Calculated properties

Calculations on Sr3AlNbO7 (space group I4mm) (+1% biaxial strain in the (001) plane, other dimensions held) with PBEsol yield a nearest-neighbor distance averaged over all atoms of 2.081 Å, a shortest center-to-vertex distance in the Nb coordination polyhedron of 1.900 Å and a largest Nb–ligand distance in the first coordination shell of 2.028 Å.

Calculations on ordered K2Te0.75Se0.25 (space group Pm-3m, cubic) with r2SCAN (remark: doubtful: it includes the strain energy of another functional's geometry) yield an E_f of -1.23 eV/atom.

With PBE+SOC, we obtain for a nanosheet of MoReS2Se2 (+4.5% in-plane uniaxial strain perpendicular to the shortest lattice vector, other dimensions fixed) (remark: doubtful) a work function of 4.85 eV.

Calculations on Sb2Se2Te (space group R-3m, rhombohedral) ((0001)-plane biaxial strain: +2%) with PBE0@PBE yield a calculated band gap of 0.82 eV.

Experiment gives ZrO2 (monoclinic, P21/c) a highest zone-centre phonon of 753 cm⁻¹ (powder, Raman spectroscopy). With PBE, we obtain for cubic ZrO2 (remark: without LO-TO splitting) a highest optical phonon frequency at Γ of 546 cm^-1.

With PET-OMAD-S (machine-learned potential), we obtain for In2AsP (space group P-4m2) a min. optical phonon freq. at Γ (imag. as negative) of 58.38 cm^-1.

In the lab, unstrained CuCl (F-43m) shows a highest zone-centre phonon of 166 cm⁻¹ (4.2 K, inelastic neutron scattering). With PBE, we obtain for beta-CuCl ((0001)-plane biaxial strain: +1%) (remark: without LO-TO splitting) a highest optical phonon frequency at Γ of 241 cm^-1.

Calculations on Lu2ScCd9 (space group P-3m1, trigonal) with PET-MAD-S 1.6 (machine-learned potential) yield an incompressibility of 61 GPa.

Calculations on GaVS2Se2 (space group Pm) (+2.4% shear strain between [001] and [010]) with PBE+D3(BJ) yield a nearest-neighbor distance averaged over all atoms of 2.377 Å, a shortest center-to-vertex distance in the Ga coordination polyhedron of 2.386 Å and a largest Ga–ligand distance in the first coordination shell of 2.590 Å.

With LDA, we obtain for TiNbVN3 (space group Imm2, orthorhombic) ((100)-plane biaxial strain: +3%) (remark: doubtful) an energy relative to the unstrained structure of 32.03 meV/atom.

With PET-OMat-S (machine-learned potential), we obtain for FePtPdNi (space group R3m, rhombohedral) ((10-10)-plane biaxial strain: -1%) an energy relative to the unstrained structure of 2.583 meV/atom and an average in-plane stress (tensile positive) of -3.072 GPa.

With WC, we obtain for a nanosheet of CdBiS2Cl a valence band maximum below the vacuum level of 5.83 eV.